CsRbAgBiCl6 in F-43m | DFT (LDA) | calculated band gap 1.55 eV
hcp Sc in P63/mmc, at 3 GPa | DFT-PBE | calculated band gap 0.00 eV [experiment: Sc (P63/mmc) at ambient pressure: band gap 0 eV (a metal, no gap)]
demicheleite-(Br) (BiSBr) | DFT (LDA) | calculated band gap 1.75 eV [experiment: band gap 1.95 eV (experimental value quoted from Springer Materials)]
ordered Cd<sub>0.5</sub>Zn<sub>0.5</sub>Se in P3m1, No. 156 | DFT-PBE | calculated band gap 0.62 eV [experiment: Cd0.5Zn0.5Se (alloy, F-43m): band gap 2.1 eV (experimental value quoted from Adachi's 2009 compilation)]
hexagonal close-packed Mo, at 6 GPa | DFT (LDA) | calculated band gap 0.00 eV [experiment: Mo (Im-3m) at ambient pressure: band gap 0 eV (a metal, no gap)]
ordered Ge<sub>0.9</sub>Si<sub>0.1</sub> in I-4m2, No. 119, +0.75% [100]/[001] shear strain | GFN1-xTB (tight binding) | calculated band gap 0.00 eV
ordered Cd<sub>0.875</sub>Zn<sub>0.125</sub>S in P3m1, No. 156, (11-20)-plane biaxial strain: +1.6%, cell clamped out of plane | DFT (LDA) | calculated band gap 0.84 eV
GeSiO4 in I-4, -3% biaxial strain in the (001) plane, other dimensions held | rSCAN | calculated band gap 5.25 eV
SrAl2TiO6 in R32, at 7.5 GPa | hybrid DFT (HSE06) | calculated band gap 3.16 eV
Nb<sub>3</sub>CN<sub>2</sub> in Pmmn, No. 59, under biaxial strain of -2% in the (001) plane | DFT (LDA) | calculated band gap 0.00 eV
Pb<sub>3</sub>Be<sub>3</sub>S<sub>2</sub>Se<sub>4</sub> in P4mm, No. 99 | DFT (r2SCAN) (remark: doubtful: the gap is so narrow that the bands may be crossed or inverted) | calculated band gap 0.04 eV
PbGe<sub>3</sub>Se<sub>4</sub> in Pm, No. 6 | DFT (r2SCAN) | calculated band gap 0.94 eV